Calculated properties

RPBE run on MgSnN2 (space group P3m1) (remark: doubtful) finished: G_VRH = 50.99 GPa, aggregate Young's modulus Y (VRH) = 130.7 GPa, stiffness matrix element C11 = 182.9 GPa, stiffness matrix element C12 = 77.19 GPa, stiffness matrix element C13 = 52.00 GPa, stiffness matrix element C33 = 173.9 GPa
GGA-PBE run on α-KHF2 (space group I4/mcm) finished: lowest optical-branch frequency at the BZ center (negative for an imaginary mode) = 102.2 cm^-1, average ε∞ = 1.874, n∞ (orientational average) = 1.369, linear birefringence (e-ray index minus o-ray index) = -0.025; vs lab value: refractive index = 1.354 (single crystal, at 589 nm, in the basal plane)
MACE-MPA-0 (machine-learned potential) run on Zr3Mo2Si3 (space group P63/mcm) finished: bulk modulus = 173 GPa
SevenNet-0 (machine-learned potential) run on NbVO4 (space group P21), under uniaxial strain of +3% in the [100] direction finished: strain energy per atom = 1.674 meV/atom, uniaxial stress (+ tensile, − compressive) = 2.181 GPa
LDA run on In2O2ClBr (space group Pmm2), +1.5% shear strain between [100] and [001] finished: calculated electronic band gap = 1.87 eV
CHGNet 0.3.0+D3(BJ) (machine-learned potential) run on ZrHfS2TeSe (space group Pm), -3.6% equibiaxial strain in (001), other strain components zero finished: strain energy per atom = 14.15 meV/atom, mean in-plane normal stress in the tension-positive convention = -2.848 GPa
HSE run on NbP (space group I41md), under uniaxial strain of -1% in the [110] direction (remark: doubtful: the step to a band edge, which was taken from another method's bands, may not hold here) finished: calculated electronic band gap = 0.00 eV; vs lab value: unstrained NbP (I41md): band gap = 0 eV (a metal, no gap)
r²SCAN run on FeW (space group Cmmm) (remark: doubtful: it includes the strain energy of another functional's geometry) finished: ΔEf = 0.20 eV/atom
AM05 run on Mn4WVCr2 (space group R-3m) (remark: doubtful: it includes the strain energy of another functional's geometry) finished: ΔEf = -0.02 eV/atom
optB88-vdW run on MoW2TaSe8 (space group Pmm2) finished: electronic density of states near the Fermi level (within about 0.4 eV) = 0.257 states/eV per atom
rigid-ion Morse (force field) run on ordered Zr0.5Ti0.5O2 (space group Pmmn) finished: V/N = 11.4 A^3/atom
MACE-MPA-0 (machine-learned potential) run on ZrHfCN (space group Cm) finished: V/N = 12.4 A^3/atom
SevenNet-l3i5 (machine-learned potential) run on Lu2YF9 (space group P-3m1), under uniaxial strain of +1% in the [11-20] direction finished: strain energy per atom = 0.563 meV/atom, uniaxial stress (+ tensile, − compressive) = 1.256 GPa
LAK run on Ni2CoSi6 (space group Immm) (remark: doubtful: it includes the strain energy of another functional's geometry) finished: ΔEf = -0.23 eV/atom
GGA-PBE run on Zr3GeO8 (space group Cm) (remark: doubtful: it includes the strain energy of another functional's geometry) finished: ΔEf = -2.91 eV/atom
GGA-PBE run on In2GaAlN4 (space group Cm) finished: calculated electronic band gap = 0.62 eV
GGA-PBE run on chalcopyrite InAgTe2 finished: bulk modulus = 37 GPa; vs lab value: bulk modulus = 34.01 GPa (powder)
GGA-PBEsol run on In2BP2As (space group I-4m2) finished: mass per unit volume = 5.013 g cm⁻³, average nearest-neighbor distance = 2.332 Å, length of lattice vector a = 3.791 Å, cell parameter along the c axis = 17.39 Å, mean distance d_avg of the 4 nearest atoms from the B site = 2.144 Å
TPSS run on ordered Hf0.5Zr0.5O2 (space group P-4m2) finished: V/N = 11.2 A^3/atom
GGA-PBEsol run on CaPbSb4O12 (space group P-31m) finished: length of lattice vector a = 5.284 Å, cell parameter along the c axis = 10.39 Å, mass per unit volume = 6.124 g cm⁻³, average nearest-neighbor distance = 2.051 Å
MACE-MPA-0 (machine-learned potential) run on GeBi2Te4, sheet (remark: without LO-TO splitting) finished: maximum zone-center phonon frequency (no LO-TO splitting) = 166 cm^-1
WC run on μ-Co7Mo6, +1.6% equibiaxial strain in (0001), other strain components zero finished: magnetic moment per atom = 0.15 μB/atom
GGA-PBE run on LaYAl2O6 (space group P4/mmm) finished: V/N = 10.7 A^3/atom
optB88-vdW run on MgMn2SbBi (space group P3m1) (remark: doubtful: it includes the strain energy of another functional's geometry) finished: ΔEf = 0.41 eV/atom